First-principles data

HSE06 run on ordered Hf0.5Zr0.5VSn in No. 63 finished: theoretical VBM–CBM gap = 0.00 eV
HSEsol run on RhPt2Zn in No. 65 finished: theoretical VBM–CBM gap = 0.00 eV
HSE06 run on Ga6AlN7 in I-4m2 finished: theoretical VBM–CBM gap = 3.32 eV
GW (G₀W₀@HSE06) run on ordered In0.75Ga0.25Te0.5S0.5 in No. 8 finished: theoretical VBM–CBM gap = 1.60 eV
MS2 run on ordered In0.5Al0.5P in No. 25 finished: theoretical VBM–CBM gap = 1.81 eV; vs experiment: In0.5Al0.5P (zincblende random alloy, F-43m): smallest direct gap = 2.6 eV (film, low-temperature optical absorption)
M06-HF run on Zn2Hg4TeSe5 in No. 8 finished: theoretical VBM–CBM gap = 5.64 eV
PBEsol run on ordered Sn0.25Ge0.75 in No. 115, +3.38% [110]/[001] shear strain finished: theoretical VBM–CBM gap = 0.00 eV
HSE12s run on CoPt2 in Immm finished: theoretical VBM–CBM gap = 0.00 eV